vdW-DF3-opt2 predicts that Be3Mn4Si3O12S (P-43n) has a V/N of 12.2 Å^3/atom. In the lab, Be3Mn4Si3O12S (P-43n) shows a volume of 12.14 Å³/atom (diffraction).
r²SCANh predicts that defect chalcopyrite ZnGa2S4 (I-4) has a calculated minimum direct band gap of 3.59 eV.
PBE0 gives Ag7PbP3S12 (P21/c, no. 14) (remark: it relaxed far from the starting structure) an a of 10.917 Å, a b-axis length of 10.140 Å, a c lattice constant of 21.585 Å and a lattice parameter β of 119.12 degrees.
r²SCAN+D3 gives MoOCl2 (C2/m) a m_spin(Mo) of 0.34 μ_B.
HSEsol gives Co2TiGa (Fm-3m, no. 225) a m_spin(Co) of 1.53 μ_B.
optB86b-vdW predicts that MnAl2O4 spinel has an a of 8.227 Å. As measured, it has a = 8.207 Å (spinel, prepared in N2-H2, inversion parameter 0.042).
rev-vdW-DF2 predicts that pyrite-type PtSb2 (Pa-3) has an elastic stiffness c33 of 217 GPa, an elastic stiffness c44 of 45.2 GPa and an elastic stiffness c66 of 45.2 GPa. Measurements on it find a C44 of 59 GPa (pyrite, single crystal, 298 K, ultrasonic pulse-echo).
HSE06 gives neighborite (NaMgF3) a V/N of 11.3 Å^3/atom. Experimentally, it has a volume of 11.17 Å³/atom (125 K, diffraction).